{"compound": "CoPt3O6", "space_group": "Cmmm", "method": "HSE", "remark": "not the ground state; without LO-TO splitting", "top optical phonon [cm⁻¹]": 775}
{"compound": "SrTiNiAs2", "space_group": "I-4m2, #119", "method": "GGA-PBEsol", "remark": "without LO-TO splitting", "top optical phonon [cm⁻¹]": 321}
{"compound": "InGa2Al2N5", "space_group": "R3m, #160", "method": "r²SCAN", "remark": "without LO-TO splitting", "top optical phonon [cm⁻¹]": 826}
{"compound": "Al3N2Sb", "space_group": "P3m1", "system": "on the lattice of Al3N2As", "method": "HSE", "remark": "without LO-TO splitting", "top optical phonon [cm⁻¹]": 786}
{"compound": "Ni3In2Ge", "space_group": "P6/mmm, #191", "system": "cell parameters taken from Ni3In2Sn", "method": "SevenNet-0 (machine-learned potential)", "remark": "without LO-TO splitting", "top optical phonon [cm⁻¹]": 236}
{"compound": "Y4Hg3Zn", "space_group": "P4/mmm", "system": "at 8 GPa", "method": "MACE-MPA-0 (machine-learned potential)", "remark": "without LO-TO splitting", "top optical phonon [cm⁻¹]": 158}
{"compound": "Mg2Pt6B", "space_group": "Fm-3m, #225", "method": "PET-MAD-S 1.6 (machine-learned potential)", "remark": "without LO-TO splitting", "top optical phonon [cm⁻¹]": 649}
{"compound": "MnPt5", "space_group": "Cmmm, #65", "method": "PET-OMat-S (machine-learned potential)", "remark": "without LO-TO splitting", "top optical phonon [cm⁻¹]": 198}
{"compound": "ZrMoSeTe3", "space_group": "P3m1, #156", "method": "rVV10", "remark": "without LO-TO splitting", "top optical phonon [cm⁻¹]": 252}
{"compound": "MgZn2SSe2", "space_group": "I-4m2", "method": "PET-OMAD-S (machine-learned potential)", "remark": "without LO-TO splitting", "top optical phonon [cm⁻¹]": 334}
{"compound": "calcite CaCO3", "space_group": "R-3c", "system": "+0.75% biaxial strain in the (10-10) plane", "measured": "CaCO3 (calcite, R-3c): highest zone-centre phonon 1440 cm⁻¹ (powder, film, micro-Raman)", "method": "GGA-PBEsol", "remark": "without LO-TO splitting", "top optical phonon [cm⁻¹]": 1430}
{"compound": "TiNiSi", "space_group": "C2/m, #12", "method": "SevenNet-0 (machine-learned potential)", "remark": "without LO-TO splitting", "top optical phonon [cm⁻¹]": 395}
{"compound": "ScAlN2", "space_group": "P3m1, #156", "system": "-1.6% (0001) biaxial strain", "method": "r²SCAN", "remark": "without LO-TO splitting", "top optical phonon [cm⁻¹]": 788}
{"compound": "CsCl-type RhZr", "method": "AM05", "remark": "without LO-TO splitting", "top optical phonon [cm⁻¹]": 167}
{"compound": "Cd4MgS4Te", "space_group": "I-4m2, #119", "method": "PET-MAD-S 1.6 (machine-learned potential)", "remark": "without LO-TO splitting", "top optical phonon [cm⁻¹]": 340}
{"compound": "MoNbS2Se2", "space_group": "P-6m2, #187", "system": "cell parameters taken from MoVS2Se2", "method": "r2SCAN+D3(BJ)", "remark": "without LO-TO splitting", "top optical phonon [cm⁻¹]": 423}